Au$_2$MgF$_{12}$ (space group P$\bar{4}$m2), at 0.5 GPa; rev-vdW-DF2; volume: 15.2 Å³ per atom
β-BiAgSe$_2$, at 6 GPa; r2SCAN; volume: 22.9 Å³ per atom [experimental value: BiAgSe2 (R-3m) at ambient pressure: volume 24.77 Å³/atom (diffraction)]